Ag1 Cu2 In1 [P3̄m1] | DFT (LDA) (remark: doubtful) | average DOS within approximately ±0.2 eV of the Fermi level 0.280 states/eV per atom
tin dioxide (SnO₂) [P6₃/mmc] | r2SCAN+D3(BJ) | theoretical electronic band gap 2.34 eV [lab value: SnO2 (tetragonal, P42/mnm): band gap 3.6 eV]
PbHgS2 [P3m1] | DFT (LDA) | volume 28.5 Å^3/atom
Al8 Cu1 Ni1 Ti2 [P4/mmm] | SevenNet-l3i5 (machine-learned potential) | shear modulus (VRH average) 43.57 GPa | Young's modulus E in the Hill approximation 113.7 GPa | elastic tensor component C11 117.2 GPa | elastic tensor component C12 80.18 GPa | elastic tensor component C13 74.17 GPa | elastic tensor component C33 203.0 GPa
lead hafnate (PbHfO₃) [Pnma] | SevenNet-0 (machine-learned potential) | ΔE (vs. Pm3̄m phase) -29.80 meV atom⁻¹
Sn3Ge3Si2 [P3m1], at 1.5 GPa | DFT-PBEsol | volume 25.5 Å^3/atom
ErYAgCd [F-43m] | DFT-PBEsol | total magnetic moment per atom 0.60 μ_B/atom
L10 NiAu, spins alternating (001) planes | r2SCAN+rVV10 (remark: doubtful) | average DOS within approximately ±0.4 eV of the Fermi level 1.075 states/eV per atom
SrTiSi2 [Pmc21] | DFT-PBEsol | average DOS within approximately ±0.2 eV of the Fermi level 0.858 states/eV per atom
In2GaAlSb4 [Pmm2] | DFT-PBEsol | lowest optical phonon frequency at Γ (imaginary shown as negative) 40.49 cm⁻¹
Co1 Fe2 Mn1 Ni8 [P4/mmm], -1.5% uniaxial strain along [001] | DFT-PBE | volume 11.1 Å^3/atom
cubic hafnium oxide [Fm3̄m] | DFT-PBEsol | volume 10.5 Å^3/atom [lab value: volume 11.15 Å³/atom (diffraction)]
antimony (Sb) [Pm3̄m] | DFT-PBE | density 6.768 g/cm3 | average nearest-neighbor distance 3.103 angstrom | lattice parameter a 3.103 angstrom | average nearest-neighbor distance at the 6-coordinate Sb site 3.103 angstrom [lab value: a = 3.16 Å (diffraction); Sb (A7, R-3m): density 6.62 g/cm³]
Bi3 Ni4 Sb1 [P6̄m2] | PET-MAD-S 1.6 (machine-learned potential) | volume 18.8 Å^3/atom
Bi1 Na1 O6 Sn2 [P4mm], on the lattice of NaBiTi2O6 | DFT-r2SCAN (remark: doubtful: it relaxed to a cell whose proportions differ from the given one's by over 8%) | hole conductivity effective mass (directional harmonic mean) 1.426 m_0
Al1 Cd1 In1 O4 [R3m], on the lattice of MgInAlO4 | DFT-PBE | lowest optical phonon frequency at Γ (imaginary shown as negative) 55.87 cm⁻¹
TlGaSeTe [Cm] | DFT-PBEsol | volume 28.7 Å^3/atom
Al1 Ga7 Zn4 [Amm2], on the lattice of Au4Ga7Al | rSCAN | average DOS within approximately ±0.4 eV of the Fermi level 0.320 states/eV per atom
K2TaNbO6 [R3m] | DFT-HSE06 | theoretical electronic band gap 3.60 eV [lab value: KTa0.5Nb0.5O3 (alloy): band gap 3.6 eV]
SmMn12C6 [R-3m] | DFT-PBE | E_f -0.07 eV per atom
Cd1 Mg2 O6 Zn3 [Cm] | HSE06@PBE | theoretical E_g (direct) 2.868 eV
Ge1 Si7 [Cmm2], at 3 GPa | DFT-PBE | lattice parameter a 3.851 angstrom | b 9.376 angstrom | unit cell dimension c 9.439 angstrom | density 2.623 g/cm3 | average nearest-neighbor distance 2.343 angstrom | smallest first-neighbour distance of silicon 2.331 angstrom
Cd1 S2 Se2 Zn3 [P3m1], -2.4% uniaxial strain along [1-100] | DFT-PBE | strain energy per atom 2.963 meV atom⁻¹ | uniaxial stress (+ tensile, − compressive) -1.618 GPa
Mo1 Re1 S2 Te2 [P6̄m2] | MS2 (remark: doubtful: it includes the strain energy of another functional's geometry) | E_f -0.31 eV per atom
Br2 Cu1 O2 Sr2 [I4/mmm], -1.2% biaxial strain in the (100) plane | PBE+D4 | average DOS within approximately ±0.2 eV of the Fermi level 0.134 states/eV per atom | strain energy per atom 1.429 meV atom⁻¹ | average in-plane normal stress (+ tensile, − compressive) -1.020 GPa
Cd1 Hg1 Se3 Zn1 [Imm2] | HSE06@PBE | theoretical E_g (direct) 0.999 eV
Zr3TiPt4Si4 [Pm], +1% biaxial strain in the (001) plane | DFT-r2SCAN | longest Pt–X distance (X = first-shell neighbor) 3.069 angstrom | out-of-plane strain normal to (001) -0.672 %
Ag3 Pt1 [P2/m], on the lattice of PtCu3 | DFT-PBE | theoretical electronic band gap 0.00 eV
cubic double perovskite strontium zinc tungstate, at 8 GPa | PET-OMat-S (machine-learned potential) (remark: without LO-TO splitting) | highest optical phonon frequency at Γ 880 cm⁻¹ [lab value: Sr2ZnWO6 (P21/c) at ambient pressure: highest zone-centre phonon 855 cm⁻¹ (powder, Raman)]
Ag3 Cu3 Sn2 [Pmm2] | DFT (LDA) | volume 15.6 Å^3/atom
BaCaNb2O6 [P4/mmm], on the lattice of SrCaNb2O6 | DFT-PBEsol | average nearest-neighbor distance 2.149 angstrom | average nearest-neighbor distance at the 12-coordinate Ba site 2.867 angstrom
Pt1 Te4 V1 [P2/m], -2.4% biaxial strain in the (001) plane | DFT-PBEsol | lattice parameter a 5.564 angstrom | b 3.736 angstrom | unit cell dimension c 7.023 angstrom | density 8.610 g/cm3 | average nearest-neighbor distance 2.678 angstrom | smallest first-neighbour distance of vanadium 2.686 angstrom